Simulation summary

With GGA-PBEsol, we obtain for rhombohedral Zr2InN (space group R-3m) (remark: without LO-TO splitting) an ω_max(Γ) of 526 cm⁻¹. With DFT-LDA, we obtain for cubic perovskite BaNbO3 (external pressure of 15 GPa) (remark: without LO-TO splitting) an ω_max(Γ) of 691 cm⁻¹. With MACE-MPA-0 (machine-learned potential), we obtain for Na2Pd3O4 (space group Immm) (remark: without LO-TO splitting) an ω_max(Γ) of 519 cm⁻¹. With DFT-LDA, we obtain for cubic RbNa2As (space group Fm-3m) (remark: without LO-TO splitting) an ω_max(Γ) of 162 cm⁻¹. With r²SCAN, we obtain for tetragonal TaAl2W3 (space group P4/mmm) (remark: without LO-TO splitting) an ω_max(Γ) of 358 cm⁻¹. Calculations on orthorhombic Fe5Sn (space group Cmmm) with r²SCAN (remark: without LO-TO splitting) yield an ω_max(Γ) of 302 cm⁻¹. With r²SCAN+D3(BJ), we obtain for monoclinic ZrSe2Br2 (space group C2/m) ((001) in-plane biaxial strain of -1.2%) (remark: without LO-TO splitting) an ω_max(Γ) of 324 cm⁻¹. Calculations on cubic GaAl6BN8 (space group F-43m) (external pressure of 1.5 GPa) with r²SCAN (remark: without LO-TO splitting) yield an ω_max(Γ) of 802 cm⁻¹. With r²SCAN, we obtain for WAlO4 (space group Cmmm) (+3.6% biaxial strain in the (010) plane) (remark: without LO-TO splitting) an ω_max(Γ) of 821 cm⁻¹. With GGA-PBEsol, we obtain for monoclinic Zr2CoNi (space group P2_1/m) ((001) in-plane biaxial strain of +1%) (remark: without LO-TO splitting) an ω_max(Γ) of 219 cm⁻¹. Calculations on scheelite-type yttrium vanadate (space group I4_1/a) ((100) in-plane biaxial strain of -2%) with r²SCAN (remark: without LO-TO splitting) yield an ω_max(Γ) of 863 cm⁻¹. Experimentally, unstrained YVO4 (I41/a) has a highest zone-centre phonon of 829.4 cm⁻¹ (Raman scattering). Calculations on tetragonal NaLi2AgI4 (space group I-42m) with GGA-PBEsol (remark: without LO-TO splitting) yield an ω_max(Γ) of 287 cm⁻¹. With r²SCAN, we obtain for CsYIn2I4Br2 (space group P1) (+2% uniaxial strain along [001]) (remark: without LO-TO splitting) an ω_max(Γ) of 177 cm⁻¹. With HSE, we obtain for tetragonal LaRh2In2B (space group P4/mmm) (remark: without LO-TO splitting) an ω_max(Γ) of 445 cm⁻¹. Calculations on Sn2PbSi (space group P-6m2) (-3% uniaxial strain along [0001]) with HSE (remark: without LO-TO splitting) yield an ω_max(Γ) of 433 cm⁻¹. With GGA-PBEsol, we obtain for Pb4SSe2Te (space group R3m) (+3% biaxial strain in the (11-20) plane) (remark: without LO-TO splitting) an ω_max(Γ) of 191 cm⁻¹. With WC, we obtain for SrHN (space group I4mm) (remark: without LO-TO splitting) an ω_max(Γ) of 3188 cm⁻¹. Calculations on cubic TiPtCuAl (space group F-43m) with MACE-MPA-0 (machine-learned potential) (remark: without LO-TO splitting) yield an ω_max(Γ) of 267 cm⁻¹. With PET-MAD-S 1.6+D3(BJ) (machine-learned potential), we obtain for rhombohedral Se (space group R-3) (at 4 GPa) (remark: without LO-TO splitting) an ω_max(Γ) of 228 cm⁻¹. In the lab, Se (trigonal, P3121) at ambient pressure shows a highest zone-centre phonon of 233 cm⁻¹ (vibrational spectroscopy). Calculations on tetragonal La2NiAs2 (space group I4/mmm) with HSE (remark: without LO-TO splitting) yield an ω_max(Γ) of 318 cm⁻¹. With GFN1-xTB (tight binding), we obtain for beta-Sn (space group I41/amd) (+1% biaxial strain in the (110) plane) (remark: without LO-TO splitting) an ω_max(Γ) of 205 cm⁻¹. Measurements on Sn (β-Sn, I41/amd) find a highest zone-centre phonon of 126.6 cm⁻¹ (Γ5 mode, zero-pressure value of fit to pressure data, Raman spectroscopy). With PET-MAD-S 1.6 (machine-learned potential), we obtain for LiTaIrAl (space group F-43m) (remark: without LO-TO splitting) an ω_max(Γ) of 431 cm⁻¹. Calculations on hexagonal Ti4ZnInN2 (space group P-6m2) (-3% axial strain in the [1-100] direction) with r²SCAN (remark: without LO-TO splitting) yield an ω_max(Γ) of 630 cm⁻¹. With PET-MAD-S 1.6 (machine-learned potential), we obtain for trigonal ordered Ba0.5Ca0.5AuSb (space group P-3m1) (remark: without LO-TO splitting) an ω_max(Γ) of 174 cm⁻¹. Calculations on trigonal ordered Sc0.5Ga0.5N (space group P3m1) with GGA-PBEsol (remark: without LO-TO splitting) yield an ω_max(Γ) of 618 cm⁻¹. Calculations on HfZrN2 (space group I41/amd) with GGA-PBEsol (remark: without LO-TO splitting) yield an ω_max(Γ) of 522 cm⁻¹. Calculations on tetragonal TiVCo2As2 (space group P-4m2) with r²SCAN (remark: without LO-TO splitting) yield an ω_max(Γ) of 305 cm⁻¹. With r²SCAN, we obtain for cubic ScZn4Al (space group F-43m) (remark: without LO-TO splitting) an ω_max(Γ) of 283 cm⁻¹. With PET-OMat-S (machine-learned potential), we obtain for FePt2Hg (space group P4/mmm) (remark: without LO-TO splitting) an ω_max(Γ) of 243 cm⁻¹. With r²SCAN, we obtain for monoclinic YAgSe2 (space group C2/m) ((010) in-plane biaxial strain of -1%) (remark: without LO-TO splitting) an ω_max(Γ) of 207 cm⁻¹. Calculations on orthorhombic ordered Mg0.6Zn0.4Se0.4Te0.6 (space group Imm2) (using the Cd3Zn2Se2Te3 cell parameters) with r²SCAN (remark: without LO-TO splitting) yield an ω_max(Γ) of 303 cm⁻¹. With r²SCAN, we obtain for rhombohedral YGaH6 (space group R-3m) (remark: without LO-TO splitting) an ω_max(Γ) of 1637 cm⁻¹.